Simulation summary

| compound | symmetry | system | theory | remark | result | measured |
|---|---|---|---|---|---|---|
| intermetallic W2Ru5Ni | Amm2 | +2% (001) biaxial strain, out-of-plane dimension fixed | HSE06 | - | calculated VBM–CBM gap 0.00 eV | - |
| intermetallic Zr6PdSn | P3 | - | r²SCAN | - | calculated VBM–CBM gap 0.00 eV | - |
| intermetallic Co2NiGa | P4/mmm | fixed Pt2NiGa cell | SCAN | - | magnetic moment 0.85 μB per atom | - |
| intermetallic PtCu | Pmmn | - | PBEsol | - | density of states within about 0.2 eV of the Fermi energy 0.622 states/eV per atom; average v_F 4.460 10⁵ m/s | - |
| lanthanum titanium phosphide (LaTiP2) | R-3m | - | PBEsol | - | calculated VBM–CBM gap 0.00 eV | - |
| neptunium silicide (NpSi3) | P4/mmm | - | r²SCAN | - | mean atomic volume 16.4 Å³ per atom | - |
| Ca2Ir4ZnGa3 | P-4m2 | - | PBEsol | - | E_form -0.47 eV/atom | - |
| ordered Y2LiIn0.5Ga0.5 | R-3m | - | PBEsol | - | calculated VBM–CBM gap 0.00 eV | - |
| niobium cadmium iodide (NbCdI4) | C2/m | - | vdW-DF-C09 | doubtful: a missing or small moment may come from starting with too little spin, or none | calculated VBM–CBM gap 0.00 eV | - |
| ruthenium bismuth oxide (Ru2BiO6) | P-31m | biaxial ε_∥ = +2%, (0001) plane | SevenNet-0 (machine-learned potential) | - | strain energy 4.747 meV/atom; average in-plane normal stress (+ tensile, − compressive) 3.088 GPa | - |
| titanite-type CaGe2O5 | C2/c | at 16 GPa | PBEsol | - | onset energy of strong light absorption (abs. coeff. 10/μm) 5.000 eV; R at 589 nm 11.50 %; refractive index n (λ = 589 nm) 2.026; extinction coefficient k at 589 nm 0.000; refractive index n (λ = 193 nm) 2.374; extinction coefficient k at 193 nm 0.475 | - |
| strontium lutetium oxide (Sr3Lu4O9) | R3 | - | r²SCAN | - | CBM effective mass 0.42 m_e | - |
| Cr3Si-type Ti3Pt | - | - | LDA | - | density of states within about 0.2 eV of the Fermi energy 1.293 states/eV per atom | - |
| Ti2Fe2Ir2SnAl | P-4m2 | uniaxial ε_[110] = -3%, ε_⊥ = 0 | SCAN+rVV10 | - | magnetic moment 0.13 μB per atom | - |
| intermetallic TaIrCuIn | F-43m | - | WC | - | mean atomic volume 15.8 Å³ per atom | - |
| L12 Ni3In | - | +1.8% shear deformation between [110] and [001] | WC | - | magnetic moment 0.13 μB per atom | - |
| intermetallic La10Ag8ZnAu | I4/mmm | - | r²SCAN | - | mass density 7.573 g cm⁻³; average nearest-neighbor distance 3.280 Å; a-axis length 5.381 Å; cell parameter along the c axis 38.09 Å; average of the 8 shortest interatomic distances from the Au site 3.256 Å | - |
| rocksalt YN | Fm-3m | - | LDA | - | mean atomic volume 14.0 Å³ per atom | volume = 14.65 Å³/atom (diffraction) |
| Sc8AsP5Te2 | Immm | - | SevenNet-l3i5 (machine-learned potential) | - | frequency of the lowest Γ-point optical mode (negative values denote imaginary frequencies) 76.50 cm⁻¹ | - |
| tin zinc sulfide (SnZn6S7) | R3m | - | r²SCAN | - | mass density 4.156 g cm⁻³; average nearest-neighbor distance 2.356 Å; a-axis length 3.825 Å; cell parameter along the c axis 69.58 Å; average of the 4 shortest interatomic distances from the Sn site 2.779 Å | - |
| intermetallic Ba2Mg4GaSn3 | P-4m2 | - | MS2 | - | mean atomic volume 28.1 Å³ per atom | - |
| NaCuSe | Cmme | - | MACE-MPA-0 (machine-learned potential) | doubtful: it relaxed to a cell whose proportions differ from the given one's by over 8% | mean atomic volume 25.4 Å³ per atom | NaCuSe (P4/nmm): volume = 19.11 Å³/atom (diffraction) |
| Cs3Ag2Cl3IBr | I-4m2 | - | PBEsol | - | E_form -1.33 eV/atom | - |
| bismuth niobium oxide (BiNbO4) | I4_1/amd | - | MS0 | - | directionally averaged hole effective mass (harmonic mean) 0.620 m_e | - |